In experiments on HfTiO4 (orthorhombic alpha-PbO2 type, disordered, Pbcn), the formation enthalpy is -2034 kJ/mol (powder, 298 K, oxide-melt solution calorimetry with tabulated oxide enthalpies).
Q: What does RPBE give for hafnium titanate (HfTiO$_{4}$) [P2$_{1}$/m]?
A: The E$_{form}$ is -3.11 eV/atom.